Simulation summary

| crystal | space group | system | method | remark | result | experiment |
|---|---|---|---|---|---|---|
| ZrHfCSi | P4/mmm | - | DFT-LDA | - | density of electronic states g(E) within roughly 0.2 eV on either side of the Fermi level 0.185 states/eV per atom; mean Fermi velocity ⟨vF⟩ 4.279 10⁵ m/s | - |
| β-brass (CuZn) | Pm3̄m | - | DFT (PBEsol) | - | density of electronic states g(E) within roughly 0.2 eV on either side of the Fermi level 0.244 states/eV per atom; mean Fermi velocity ⟨vF⟩ 12.89 10⁵ m/s; arithmetic mean of the Voigt and Reuss shear moduli 37.70 GPa; Hill Young's modulus EH 103.6 GPa; stiffness matrix element C11 145.1 GPa; stiffness matrix element C12 133.1 GPa | shear modulus = 36.9 GPa (298 K, Hill average of single-crystal elastic constants, ultrasonic), C11 = 129.1 GPa (experiment), C12 = 109.7 GPa (298 K, adiabatic); CuZn (bcc): Young's modulus = 98.067 GPa (polycrystal) |
| VHfCSi | P4/mmm | - | DFT (PBEsol) | - | density of electronic states g(E) within roughly 0.2 eV on either side of the Fermi level 0.652 states/eV per atom; mean Fermi velocity ⟨vF⟩ 3.100 10⁵ m/s; arithmetic mean of the Voigt and Reuss shear moduli 84.86 GPa; Hill Young's modulus EH 216.9 GPa; stiffness matrix element C11 255.2 GPa; stiffness matrix element C12 136.1 GPa | - |
| Ti₃Co | P4/mmm | - | rSCAN | - | density of electronic states g(E) within roughly 0.2 eV on either side of the Fermi level 0.961 states/eV per atom; mean Fermi velocity ⟨vF⟩ 2.813 10⁵ m/s; degree of spin polarisation around EF 3.94 %; max. atomic spin moment ms 1.095 Bohr magnetons | - |
| W₃Ta | Pm3̄m | in the unit cell of TaCo₃ | DFT (PBE) | - | density of electronic states g(E) within roughly 0.2 eV on either side of the Fermi level 0.859 states/eV per atom; mean Fermi velocity ⟨vF⟩ 5.414 10⁵ m/s | - |
| B2 AgMg | - | - | DFT (PBEsol) | - | density of electronic states g(E) within roughly 0.2 eV on either side of the Fermi level 0.280 states/eV per atom; mean Fermi velocity ⟨vF⟩ 12.71 10⁵ m/s; direction-averaged ωp 8.510 eV; orientationally averaged ρλ figure of merit 9.116 10⁻¹⁶ Ω m² | - |
| rock-salt TiN | Fm3̄m | - | DFT (PBE) | - | density of electronic states g(E) within roughly 0.2 eV on either side of the Fermi level 0.429 states/eV per atom; mean Fermi velocity ⟨vF⟩ 6.954 10⁵ m/s; direction-averaged ωp 7.655 eV; orientationally averaged ρλ figure of merit 6.054 10⁻¹⁶ Ω m² | plasma energy = 7 eV |
| hcp Mg | P6₃/mmc | at p = 2 GPa | LAK | doubtful | density of electronic states g(E) within roughly 0.2 eV on either side of the Fermi level 0.304 states/eV per atom | - |
| Heusler LiPd2Ge | Fm-3m | -1% uniaxial strain along [001] | DFT (PBEsol) | - | density of electronic states g(E) within roughly 0.2 eV on either side of the Fermi level 0.447 states/eV per atom; mean Fermi velocity ⟨vF⟩ 7.106 10⁵ m/s; direction-averaged ωp 7.015 eV; ab-plane unscreened plasma frequency 7.123 eV; free-carrier plasma energy in the c direction 6.795 eV; orientationally averaged ρλ figure of merit 7.813 10⁻¹⁶ Ω m² | - |
| cubic LaH₂ | - | - | r2SCAN meta-GGA | - | density of electronic states g(E) within roughly 0.2 eV on either side of the Fermi level 0.305 states/eV per atom; mean Fermi velocity ⟨vF⟩ 5.327 10⁵ m/s; direction-averaged ωp 3.966 eV; orientationally averaged ρλ figure of merit 17.41 10⁻¹⁶ Ω m² | LaH2 (Fm-3m): plasma energy = 3.88 eV (film, ellipsometry) |
| WVSi₄ | Cmmm | in the unit cell of TaWSi₄ | r2SCAN meta-GGA | - | density of electronic states g(E) within roughly 0.2 eV on either side of the Fermi level 0.324 states/eV per atom; direction-averaged ωp 3.724 eV; orientationally averaged ρλ figure of merit 17.61 10⁻¹⁶ Ω m² | - |
| Zr₂CN | P4/mmm | - | DFT (PBE) | - | density of electronic states g(E) within roughly 0.2 eV on either side of the Fermi level 0.250 states/eV per atom; mean Fermi velocity ⟨vF⟩ 8.047 10⁵ m/s | - |
| Al₂PdLi | Fm3̄m | - | DFT-LDA | - | density of electronic states g(E) within roughly 0.2 eV on either side of the Fermi level 0.222 states/eV per atom; mean Fermi velocity ⟨vF⟩ 10.75 10⁵ m/s | - |
| Al₂Hf | I4/mmm | - | DFT (PBEsol) | - | density of electronic states g(E) within roughly 0.2 eV on either side of the Fermi level 0.438 states/eV per atom; mean Fermi velocity ⟨vF⟩ 5.695 10⁵ m/s; direction-averaged ωp 5.262 eV; ab-plane unscreened plasma frequency 5.684 eV; free-carrier plasma energy in the c direction 4.297 eV; orientationally averaged ρλ figure of merit 12.88 10⁻¹⁶ Ω m² | - |
| delta′-NbN | - | +2.4% (0001) biaxial strain | DFT (PBE) | - | density of electronic states g(E) within roughly 0.2 eV on either side of the Fermi level 0.237 states/eV per atom; mean Fermi velocity ⟨vF⟩ 4.908 10⁵ m/s | - |
| fcc Au | - | - | r2SCAN meta-GGA | - | density of electronic states g(E) within roughly 0.2 eV on either side of the Fermi level 0.271 states/eV per atom; mean Fermi velocity ⟨vF⟩ 14.21 10⁵ m/s; direction-averaged ωp 9.138 eV; orientationally averaged ρλ figure of merit 8.517 10⁻¹⁶ Ω m² | plasma energy = 9 eV (Drude, interband term separate) |
| diamond-cubic Ge | Fd3̄m | (001) plane strained biaxially by +1.5%, remaining dimensions unchanged | LAK | doubtful | density of electronic states g(E) within roughly 0.2 eV on either side of the Fermi level 0.004 states/eV per atom | - |
| VZrC₂ | P4/mmm | - | DFT (PBEsol) | - | density of electronic states g(E) within roughly 0.2 eV on either side of the Fermi level 0.475 states/eV per atom; mean Fermi velocity ⟨vF⟩ 4.015 10⁵ m/s; arithmetic mean of the Voigt and Reuss shear moduli 181.3 GPa; Hill Young's modulus EH 440.8 GPa; stiffness matrix element C11 489.4 GPa; stiffness matrix element C12 167.7 GPa | - |
| Sc2PC2 | I4/mmm | - | r2SCAN+rVV10 | - | density of electronic states g(E) within roughly 0.2 eV on either side of the Fermi level 0.280 states/eV per atom | - |
| hcp Zn | P6₃/mmc | - | r2SCAN meta-GGA | - | density of electronic states g(E) within roughly 0.2 eV on either side of the Fermi level 0.166 states/eV per atom; direction-averaged ωp 9.312 eV; ab-plane unscreened plasma frequency 8.557 eV; free-carrier plasma energy in the c direction 10.66 eV; orientationally averaged ρλ figure of merit 9.330 10⁻¹⁶ Ω m²; product of resistivity and electron mean free path in the ab plane 10.63 10⁻¹⁶ Ω m² | plasma energy = 10 eV |
| Ru₃Cu | P4/mmm | - | DFT (PBEsol) | - | density of electronic states g(E) within roughly 0.2 eV on either side of the Fermi level 1.227 states/eV per atom; mean Fermi velocity ⟨vF⟩ 3.958 10⁵ m/s; arithmetic mean of the Voigt and Reuss shear moduli 139.6 GPa; Hill Young's modulus EH 359.1 GPa; stiffness matrix element C11 488.6 GPa; stiffness matrix element C12 155.5 GPa | - |
| WMoSi4 | Cmmm | - | r2SCAN meta-GGA | - | density of electronic states g(E) within roughly 0.2 eV on either side of the Fermi level 0.068 states/eV per atom; arithmetic mean of the Voigt and Reuss shear moduli 202.7 GPa; Hill Young's modulus EH 468.3 GPa; direction-averaged ωp 2.511 eV; orientationally averaged ρλ figure of merit 55.11 10⁻¹⁶ Ω m²; isotropic Poisson ratio (VRH) 0.155 | - |
| TiB₂ | P6/mmm | in the unit cell of ZrB₂ | PBE+SOC | - | density of electronic states g(E) within roughly 0.2 eV on either side of the Fermi level 0.162 states/eV per atom; mean Fermi velocity ⟨vF⟩ 4.093 10⁵ m/s | - |
| CuRhRuTa | P4mm | in the unit cell of TaRuRhAl | SCAN | - | density of electronic states g(E) within roughly 0.2 eV on either side of the Fermi level 0.420 states/eV per atom; mean Fermi velocity ⟨vF⟩ 4.479 10⁵ m/s | - |
| TiHf₂CN₂ | P3m1 | - | PW91 | - | density of electronic states g(E) within roughly 0.2 eV on either side of the Fermi level 0.302 states/eV per atom | - |
| B1 HfC | - | - | r2SCAN meta-GGA | - | density of electronic states g(E) within roughly 0.2 eV on either side of the Fermi level 0.122 states/eV per atom; direction-averaged ωp 3.684 eV; orientationally averaged ρλ figure of merit 27.76 10⁻¹⁶ Ω m² | - |
| SrCdGe | P-6m2 | - | DFT (PBE) | - | density of electronic states g(E) within roughly 0.2 eV on either side of the Fermi level 0.445 states/eV per atom; mean Fermi velocity ⟨vF⟩ 4.126 10⁵ m/s | - |
| B2 RuAl | Pm-3m | - | WC+SOC | - | density of electronic states g(E) within roughly 0.2 eV on either side of the Fermi level 0.764 states/eV per atom; mean Fermi velocity ⟨vF⟩ 5.628 10⁵ m/s | - |
| NiRuNbSi₂ | I4̄m2 | in the unit cell of ZrRuNiSi₂ | AM05 | - | density of electronic states g(E) within roughly 0.2 eV on either side of the Fermi level 0.572 states/eV per atom | - |
| BaGe | Cmcm | - | DFT (PBEsol) | - | density of electronic states g(E) within roughly 0.2 eV on either side of the Fermi level 0.323 states/eV per atom | - |
| VZr₂CN₂ | P3m1 | - | optB88-vdW | - | density of electronic states g(E) within roughly 0.2 eV on either side of the Fermi level 0.418 states/eV per atom | - |
| cubic Al₃Zr | - | - | DFT (PBE) | - | density of electronic states g(E) within roughly 0.2 eV on either side of the Fermi level 0.451 states/eV per atom; mean Fermi velocity ⟨vF⟩ 7.377 10⁵ m/s; arithmetic mean of the Voigt and Reuss shear moduli 65.58 GPa; Hill Young's modulus EH 162.4 GPa; stiffness matrix element C11 178.1 GPa; stiffness matrix element C12 65.85 GPa | Al3Zr (phase not stated): Young's modulus = 196 GPa (phase of the measured sample not explicitly stated) |